crystal & symmetry & case & experiment & functional & remark & result \\
\hline
As1 Li1 Mn1 & P4/nmm, #129 & Sn incorporated on the As sublattice (Sn$_{\mathrm{As}}$), x_Sn = 25% & - & DFT (PBEsol) & not the ground state & average DOS within approximately ±0.4 eV of the Fermi level 0.553 states/eV per atom; spin polarization around the Fermi energy -16.78 %; net magnetic moment of the simulation cell (spin only) 8.796 Bohr magnetons; maximum site-projected spin moment 2.212 Bohr magnetons \\
P1 W1 & I4$_{1}$md, #109 & (110) facet, slab thickness = 3.4 Å & - & DFT (PBEsol) & - & surface energy 2.24 J/m2 \\
cubic Na$_{3}$SbS$_{4}$ & - & (001) facet, slab thickness = 17.8 Å & - & HSE06@PBE & - & theoretical band-gap energy 3.10 eV \\
Pd & - & (111) surface slab, approx. thickness 11 Å, Ni instead of the outermost Pd & - & DFT-LDA & - & E$_{vac}$ − E$_{F}$ 5.20 eV \\
zinc-blende ZnS & F-43m & (110) surface, 17.1 Å film & ionisation energy = 7.5 eV ((110) face, photoemission) & HSE06@PBE & - & ionization potential (IP) 6.86 eV \\
zinc-blende ZnSe & F-43m & (110) surface, 15.9 Å film & surface energy = 0.6 J/m² ((110) face, fracture energy, fracture experiments) & DFT (PBE) & doubtful: it includes the strain energy of another functional's geometry & surface energy 0.31 J/m2 \\
TiSTe & - & sheet, under +3% of biaxial strain in its plane & - & DFT (PBE) & doubtful & E$_{vac}$ − E$_{F}$ 4.80 eV \\
Cl4 Pd1 Pt1 & - & free-standing 2D crystal & - & r2SCAN+D3(BJ)-ATM+SOC & doubtful: it includes the strain energy of another functional's geometry & heat of formation -0.54 eV per atom \\